Calculated properties

1. HfAgGa in P-6m2: DFT (r2SCAN) V/N 17.8 A^3/atom
2. TiNbZn2 in P4/mmm, -2% uniaxial strain along [100]: DFT (r2SCAN) V/N 15.4 A^3/atom
3. Ag3AuInSn in P3m1: hybrid DFT (HSE06) formation energy from the elements 0.01 eV per atom
4. VFe4AlSi2 in R-3m, -2.25% isotropic strain within the (10-10) plane: hybrid DFT (HSE06) (remark: without LO-TO splitting) highest phonon wavenumber at q = 0 (without LO–TO splitting) 436 cm^-1
5. Sn2Pb2STe2Se in Pm: rev-vdW-DF2 (remark: without LO-TO splitting) highest phonon wavenumber at q = 0 (without LO–TO splitting) 235 cm^-1
6. Cd3ZnSe3Te in Pm, -2.4% isotropic strain within the (010) plane: Stillinger-Weber (force field) elastic strain energy 10.74 meV per atom, avg. in-plane stress (+ = tension) -2.608 GPa
7. Sc2SeS in P63/mmc: DFT-PBEsol vt (polycrystal) 3.632 km/s, elastic-constant Debye temperature TD 456.2 K
8. AlGa3SnSb2Te in Cm: DFT (r2SCAN) (remark: doubtful) electron effective mass 0.13 m_e
9. Co7Al2 in P-3m1: DFT (LDA) density of states within about 0.2 eV of the Fermi energy 1.477 states/eV per atom, spin polarisation in the vicinity of the Fermi level -72.59 %, max. atomic spin moment ms 1.541 μ_B
10. RuSn2 in I4/mcm, -1% isotropic strain within the (110) plane: BEEF-vdW calculated band gap 0.00 eV
11. MgZnO2 in Pmn21: RS-DDH calculated direct band gap 4.600 eV [experimental value: MgZnO2 (alloy, P63mc): band gap 4.5 eV (film)]
12. SiP (silicon monophosphide) in R3m, at p = 2 GPa: PET-MAD-S 1.6+D3(BJ) (machine-learned potential) V/N 19.1 A^3/atom [experimental value: SiP (Cmc21) at ambient pressure: volume 20.64 Å³/atom (293 K, diffraction)]
13. Rb2V2Br5Cl in Amm2: PET-OMat-S (machine-learned potential) (remark: not the ground state) formation energy from the elements -1.40 eV per atom
14. PtAg3 in Pm-3m, +2% biaxial strain in the (111) plane: hybrid DFT (HSE06) lowest zone-centre optic mode frequency (negative when imaginary) 100.3 cm^-1
15. HfPbGe2O8 in Cmmm: PET-OMAD-S (machine-learned potential) (remark: without LO-TO splitting) highest phonon wavenumber at q = 0 (without LO–TO splitting) 766 cm^-1
16. SbTeS in C2/m: TPSSh calculated band gap 0.90 eV
17. ScInAl2N4 in C2/m: DFT-PBEsol (remark: without LO-TO splitting) highest phonon wavenumber at q = 0 (without LO–TO splitting) 652 cm^-1
18. Sn5SiP6 in Cm: hybrid DFT (HSE06) calculated band gap 0.47 eV
19. AgPbSb in F-43m: hybrid DFT (HSE06) (remark: doubtful: it includes the strain energy of another functional's geometry) formation energy from the elements 0.02 eV per atom
20. CaZn2GeSi in I-4m2: hybrid DFT (HSE06) formation energy from the elements -0.19 eV per atom
21. In2Ga3AlP6 in Pmm2: DFT-PBEsol (remark: doubtful) electron effective mass 0.12 m_e
22. Ti3Cr2 in R-3m: HISS bulk elastic modulus 176 GPa
23. HfRuVSi2 in I-4m2: DFT-PBEsol theoretical density 8.570 g/cm³, average nearest-neighbor distance 2.453 Å, lattice parameter along the a axis 3.801 Å, cell length c 10.37 Å, average of the 4 shortest interatomic distances from the V site 2.392 Å
24. LiNbIrIn in F-43m: TASK calculated direct band gap 1.486 eV